formula & space group & system & theory & remark & result & experiment \\
\hline
FeCoAs$_{2}$ & Pmn2$_{1}$, orthorhombic & (010) facet, 15.6 Å thick film & PBEsol & doubtful & E$_{vac}$ − E$_{F}$ 4.79 eV & - \\
CoNi$_{3}$Si$_{8}$ & Pmmm, orthorhombic & neutral Co-on-Si antisite ($\mathrm{Co_{Si}}$) (next to 4 Ni), 24-atom supercell & PBEsol & - & average outward relaxation of the first-neighbor shell around the defect 0.147 Å; maximum host-atom displacement Δr$_{max}$ 0.235 Å & - \\
Ti$_{2}$TaWN$_{4}$ & P3m1, trigonal & O on the N site ($\mathrm{O_{N}}$) (next to 3 Ti and 3 W), substituted fraction x = 1/16 & MS2 & doubtful: it includes the strain energy of another functional's geometry & energy of substitution -0.78 eV & - \\
GeSiO4 & P21 & (100) surface, 8.8 Å film & PBE+D3(BJ) & - & calculated minimum vertical band gap 4.173 eV & - \\
In4GaP5 & R3m & (11-20) surface, 8.3 Å film & r²SCAN & doubtful: it includes the strain energy of another functional's geometry & E$_{surf}$ 0.69 J/m2 & - \\
CaZrGa$_{2}$Pb$_{2}$ & Amm2, orthorhombic & - & PBE & - & density of states within about 0.2 eV of the Fermi energy 0.552 states/eV per atom & - \\
wurtzite cadmium(II) selenide & - & - & PBEsol & doubtful: it includes the strain energy of another functional's geometry & E$_{f}$ -0.55 eV/atom & formation enthalpy = -142.6 kJ/mol (α, 298.15 K, Knudsen/torsion effusion) \\
trigonal Te & P3121 & P substituting for Te, 5.56% P & WC & - & calculated gap between the highest occupied and lowest unoccupied levels 0.000 eV & - \\
ordered ZnSe$_{0.5}$Te$_{0.5}$ & R3m, rhombohedral & (11$\bar{2}$0) facet, 4.1 Å thick film & PBE+D3 & doubtful: it includes the strain energy of another functional's geometry & E$_{surf}$ 0.45 J/m2 & - \\
Ba$_{4}$HF$_{3}$Cl$_{4}$ & I$\bar{4}$2m, tetragonal & - & PET-MAD-S 1.6 (machine-learned potential) & - & transverse elastic wave velocity in the polycrystal 2.048 km s⁻¹; θ$_{D}$^el 238.2 K & - \\
Si$_{2}$CO$_{2}$ & I$\bar{4}$m2, tetragonal & 2D sheet, number of layers: 3 & HSE06@PBE & - & valence band maximum below the vacuum level 7.94 eV & - \\
Ag2IBr & P4/nmm & (100) surface, 6.4 Å film & PET-OMat-S (machine-learned potential) & - & E$_{surf}$ 0.10 J/m2 & - \\
SnCuO2 & P4mm & sheet, 2 layers & PBE+D3(BJ)+U & doubtful & cleavage energy 0.39 J/m2 & - \\
lonsdaleite (carbon) & - & neutral H interstitial ($\mathrm{H_{i}}$), 72-atom supercell & r²SCAN & - & total magnetization of the cell 1 Bohr magnetons; maximum local spin moment 0.142 Bohr magnetons & - \\
CsCl-type TiZn & - & neutral Zn vacancy defect ($\mathrm{Vac_{Zn}}$), Zn-rich environment, 32 atoms per supercell & MACE-MPA-0 (machine-learned potential) & - & defect formation enthalpy ΔH$_{f}$ 1.85 eV & - \\
α-Ta2C & P-3m1 & - & PET-OMat-S (machine-learned potential) & - & mean atomic volume 13.9 Å³ per atom & volume = 13.77 Å³/atom (293 K, diffraction) \\
Ta$_{3}$Nb$_{2}$VC$_{3}$ & P3m1, trigonal & Hf on the Nb site ($\mathrm{Hf_{Nb}}$) (site 1 of 2), substituted fraction x = 1/8 & PBE & - & density of states within about 0.4 eV of the Fermi energy 0.443 states/eV per atom & - \\
hexagonal lanthanum oxysulphide & - & (11$\bar{2}$0) facet, 6.0 Å thick film & PBEsol & - & electron affinity 1.77 eV & - \\
PtS$_{2}$ (platinum disulphide) & Pa$\bar{3}$, cubic & (001) facet, 8.7 Å thick film & PBE & doubtful: it includes the strain energy of another functional's geometry & E$_{surf}$ -0.43 J/m2 & - \\
AgInI$_{4}$ & P2/m, monoclinic & - & PBE+D3 & - & hole effective mass (harmonic mean over directions) 0.892 m_e; G$_{Hill}$ 9.57 GPa; Hill-averaged Young's modulus 24.59 GPa; Poisson's ratio (Hill) 0.285 & - \\
GeSiCSn & R3m, rhombohedral & - & SevenNet-l3i5 (machine-learned potential) & - & mean atomic volume 18.4 Å³ per atom & - \\
TiGa3O6 & R3 & - & r²SCAN & - & density of states within about 0.4 eV of the Fermi energy 0.267 states/eV per atom; spin polarization near E$_{F}$ 96.95 %; maximum local spin moment 0.871 Bohr magnetons & - \\
rhombohedral lithium metaniobate & R3c, rhombohedral & neutral Li vacancy defect ($\mathrm{Vac_{Li}}$), 40-atom supercell & PW91 & - & total magnetization of the cell 0.999 Bohr magnetons; maximum local spin moment 0.108 Bohr magnetons & - \\
fcc metallic silver & - & Pd on a lattice site ($\mathrm{Pd_{Ag}}$), substituted fraction x = 1/27 & PBEsol & doubtful & density of states within about 0.4 eV of the Fermi energy 0.323 states/eV per atom & - \\
PdNi & R$\bar{3}$m, rhombohedral & (11$\bar{2}$0) facet, 4.0 Å thick film & PBEsol & doubtful: it includes the strain energy of another functional's geometry & E$_{surf}$ 2.11 J/m2 & - \\
PdNi$_{3}$ & Pmmm, orthorhombic & (110) facet, 4.1 Å thick film & PBEsol & - & density of states within about 0.2 eV of the Fermi energy 1.956 states/eV per atom; spin polarization near E$_{F}$ -77.80 %; maximum local spin moment 0.745 Bohr magnetons & - \\
Sn$_{2}$Pb$_{3}$Si$_{3}$ & P3m1, trigonal & - & PET-OMat-S (machine-learned potential) & - & E$_{f}$ 0.37 eV/atom & - \\
β-manganese(II) pyrovanadate & C2/m, monoclinic & Fe on the Mn site ($\mathrm{Fe_{Mn}}$), substituted fraction x = 1/6 & HSE06 & not the ground state; doubtful & calculated max. energy gap near E$_{F}$ 0.979 eV & undoped Mn2V2O7 (beta, monoclinic thortveitite-like, C2/m): band gap = 1.75 eV (powder, UV-vis diffuse reflectance) \\
SnRuBa$_2$O$_6$ & Fm-3m, #225 & - & r²SCAN & - & net magnetization 0.22 μB per atom & - \\
NiB (nickel monoboride) & Cmcm, orthorhombic & neutral N interstitial ($\mathrm{N_{i}}$), B-rich environment, 24 atoms per supercell & PBEsol & - & defect formation enthalpy ΔH$_{f}$ 4.22 eV & - \\
Hf$_{2}$TiS$_{6}$ & C2/m, monoclinic & neutral S vacancy defect ($\mathrm{Vac_{S}}$) (next to 1 Hf and 2 Ti), 27-atom supercell & HSE06 & - & calculated gap between the highest occupied and lowest unoccupied levels 0.152 eV; total magnetization of the cell 2 Bohr magnetons; maximum local spin moment 0.698 Bohr magnetons & - \\
HfSiO4 & F-43m & Bi substituting for Hf, 1 in 4 & SevenNet-0 (machine-learned potential) & - & energy of substitution 8.19 eV & - \\